Computed values

Q: What does DFT (r2SCAN) give for Sb at the Sn position in In-Sn-Bi compound In3SnBi (space group P-1) (1 in 6)?
A: The N(E) within ~0.4 eV of EF is 0.356 states/eV per atom.

Q: What does HISS give for W at the Ge position in MnCoGe (manganese cobalt germanide) (space group P6_3/mmc) (1 in 12)?
A: The N(E) within ~0.4 eV of EF is 0.244 states/eV per atom, the spin polarisation of the electronic states near the Fermi level is -24.64 %, the total spin magnetic moment of the cell is 52.35 μ_B and the largest local magnetic moment (spin contribution) is 3.906 μ_B.

Task: estimate the DFT (r2SCAN) result for Mn substituting for Ta in D022 TaAl3 (space group I4/mmm) (1 in 9).
Answer: N(E) within ~0.4 eV of EF 0.185 states/eV per atom, spin polarisation of the electronic states near the Fermi level -0.77 %, total spin magnetic moment of the cell 2.481 μ_B and largest local magnetic moment (spin contribution) 3.006 μ_B

Task: estimate the r2SCAN-L result for Pd5SnSi (palladium tin silicide) (space group P4/mmm).
Answer: N(E) within ~0.4 eV of EF 0.211 states/eV per atom

Q: What does DFT (PBEsol) give for a neutral Sn interstitial in Hf2TaSn2Se10 (hafnium tantalum tin selenide) (space group C2/m) (45-atom cell) (remark: doubtful: the cells may differ in a second way, such as a distortion that only some of them made, so their differences needn't come from the stated change)?
A: The N(E) within ~0.4 eV of EF is 0.242 states/eV per atom.

Q: What does DFT (PBEsol) give for a neutral Sc vacancy (12-fold site) in Sc6PtTe2 (space group P31m) (27-atom cell)?
A: The N(E) within ~0.4 eV of EF is 0.997 states/eV per atom.

Task: estimate the DFT (r2SCAN) result for a neutral Ru monovacancy in Mg-Ru-Ir-Sn compound MgRuIrSn (space group F-43m) (32-atom cell).
Answer: N(E) within ~0.4 eV of EF 0.445 states/eV per atom

Task: estimate the rev-vdW-DF2 result for Te (space group Pm-3m).
Answer: N(E) within ~0.4 eV of EF 0.567 states/eV per atom

Task: estimate the DFT (PBEsol) result for a neutral Ni antisite on the Ti site in Ti-Ni-Cu-Al compound TiNiCu4Al2 (space group Pmmm) (32-atom cell).
Answer: N(E) within ~0.4 eV of EF 0.541 states/eV per atom

Q: What does DFT-LDA give for Mn substituting for Fe (site 2 of 4) in Fe7Co (space group P-6m2) (14.3% Mn) (remark: doubtful: the cells may be in different spin or electronic states, so their differences needn't come from the stated change)?
A: The N(E) within ~0.4 eV of EF is 1.312 states/eV per atom.

Task: estimate the hybrid DFT (HSE06) result for Al substituting for Ga in Ba2GaSn6 (space group Fm-3m) (1 in 4).
Answer: N(E) within ~0.4 eV of EF 0.457 states/eV per atom

Q: What does DFT (r2SCAN) give for a neutral Pt monovacancy (site 2 of 2) in W-Pt compound WPt3 (space group Pmmn) (32-atom cell)?
A: The N(E) within ~0.4 eV of EF is 0.552 states/eV per atom.

Task: estimate the r2SCAN+rVV10 result for Heusler TiCo2Al (space group Fm-3m).
Answer: N(E) within ~0.4 eV of EF 0.347 states/eV per atom, spin polarisation of the electronic states near the Fermi level 85.87 % and largest local magnetic moment (spin contribution) 0.808 μ_B
Experiment gives it an ordered moment of 0.35 μB (for Co).

Q: What does DFT (PBEsol) give for a neutral O interstitial in Ba4Cu3O6Se (space group Im-3m) (28-atom cell)?
A: The N(E) within ~0.4 eV of EF is 0.160 states/eV per atom.

Task: estimate the hybrid DFT (HSE06) result for La4PoTe3 (space group Pm-3m).
Answer: N(E) within ~0.4 eV of EF 0.548 states/eV per atom

Q: What does DFT (r2SCAN) give for Sb at the Ge position in Zr4RhGe (zirconium rhodium germanide) (space group I422) (1 in 4)?
A: The N(E) within ~0.4 eV of EF is 0.950 states/eV per atom.

Q: What does DFT (PBEsol) give for Li at the Au position in Y-Au-Cu-Zn compound Y4AuCu2Zn (space group R-3m) (1 in 4)?
A: The N(E) within ~0.4 eV of EF is 0.785 states/eV per atom.

Task: estimate the hybrid DFT (HSE06) result for HfTa5C6 (hafnium tantalum carbide) (space group P4/mmm).
Answer: N(E) within ~0.4 eV of EF 0.240 states/eV per atom

Task: estimate the TM result for P substituting for C (site 3 of 3) in Hf4Ti4C5 (space group R3m) (1 in 10).
Answer: N(E) within ~0.4 eV of EF 0.444 states/eV per atom

Task: estimate the r2SCAN+SOC result for the Nb-Li-Ga compound Nb20LiGa15 (space group Amm2).
Answer: N(E) within ~0.4 eV of EF 0.490 states/eV per atom

Task: estimate the r2SCAN+SOC result for a neutral Pt monovacancy (next to 8 Pd and 4 Pt) in Pt-Pd-Au compound Pt3Pd4Au (space group C2/m) (32-atom cell).
Answer: N(E) within ~0.4 eV of EF 1.309 states/eV per atom

Task: estimate the DFT (PBEsol) result for RaMn2Bi2 (space group I4/mmm) (remark: doubtful: the average over energy may be far from the value at the Fermi level itself, and can even change the other way).
Answer: N(E) within ~0.4 eV of EF 0.298 states/eV per atom

Task: estimate the DFT (PBEsol) result for Fe3Al2Si (iron aluminum silicide) (space group P-3m1).
Answer: N(E) within ~0.4 eV of EF 0.921 states/eV per atom, spin polarisation of the electronic states near the Fermi level -28.58 % and largest local magnetic moment (spin contribution) 0.360 μ_B

Q: What does r2SCAN+rVV10 give for Y at the Ta position in 1T-TaS2 (space group P-3m1) (1 in 9)?
A: The N(E) within ~0.4 eV of EF is 0.435 states/eV per atom.